First-principles data

PBE0@PBE predicts that a sheet of Sn2Ge2Se3Te [Pm] (2 layers) has a computed E_gap of 1.2 eV.
PBE predicts that KInS2(11-20) [R-3m, no. 166] (7.8 Å film) has a computed E_gap of 2.5 eV.
HSE06@PBE gives polar orthorhombic HfO2(100) [Pca21, no. 29] (10.5 Å film) a computed E_gap of 5.9 eV. When bulk HfO2 (phase not stated) is measured, the band gap is 5.8 eV (approximate).
PBEsol gives PbSn [R-3m, no. 166] a computed E_gap of 0.0 eV.
HSE06@PBE predicts that HfGeO4 [Cmmm, no. 65] has a computed E_gap of 3.6 eV.
PBE0@PBE predicts that In2AlGaO6 [Cm, no. 8] has a computed E_gap of 4.5 eV.
HSE06@PBE predicts that wurtzite AlN [P63mc, no. 186] has a computed E_gap of 5.4 eV. When AlN (P63mc) is measured, the band gap is 6.2 eV (wurtzite, 300 K, direct).
PBE0@PBE gives a (0001) slab of akimotoite (MgSiO3) (9.1 Å film) a computed E_gap of 6.3 eV. As measured, bulk MgSiO3 (enstatite, Pbca) has a band gap of 8.8 eV (300 K, normal-incidence specular reflectance).
HSE06@PBE predicts that a sheet of W2Se3Te [C2/m, no. 12] (1 layer) has a computed E_gap of 2.0 eV.
HSE06@PBE predicts that a sheet of In2TeSe [R3m, no. 160] (1 layer) has a computed E_gap of 1.8 eV.
HSE06@PBE predicts that CsPbBr3 [Amm2, no. 38] has a computed E_gap of 2.2 eV.
PBE predicts that MgAl2(0001) [P-3m1, no. 164] (14.3 Å film) has a computed E_gap of 0.0 eV.
HSE06 gives WMoS2Se2 [P-6m2] a computed E_gap of 1.4 eV. Measurements on WMoS2Se2 (alloy, P63/mmc) find an optical gap of 1.74 eV (nanostructure, UV-Vis absorbance).
PBEsol gives PtNi2(100) [Immm, no. 71] (5.3 Å film) a computed E_gap of 0.0 eV.
PBEsol predicts that Li2CdSn [Fm-3m] has a computed E_gap of 0.0 eV.
GLLB-SC predicts that the (10-10) surface of Sc2GaN3 [P-3m1] (8.1 Å film) has a computed E_gap of 2.2 eV.
LDA predicts that a (010) film of NiGe (about 10 Å thick, with Pd for the outermost Ni) has a computed E_gap of 0.0 eV.
LDA predicts that a (10-10) film of SnCu (about 11 Å thick, with Al for the outermost Sn) has a computed E_gap of 0.0 eV.
LDA predicts that zinc blende InN(110) (3.5 Å film) has a computed E_gap of 1.1 eV. Experiment gives bulk InN (zincblende, F-43m) a band gap of 0.61 eV (direct).
PBEsol predicts that EuAl2Ga2 [I4/mmm, no. 139] has a computed E_gap of 0.0 eV.
PBE gives the (100) surface of ZrCuSiAs [P4/nmm] (5.5 Å film) a computed E_gap of 0.0 eV.
HSE06 predicts that GeSiN2O [Cc] has a computed E_gap of 5.7 eV.
r2SCAN predicts that a (10-10) film of PdTe2 (about 11 Å thick, with S for the outermost Te) has a computed E_gap of 0.0 eV.
PBEsol gives InAl2P2As(100) [Imm2, no. 44] (8.0 Å film) a computed E_gap of 1.2 eV.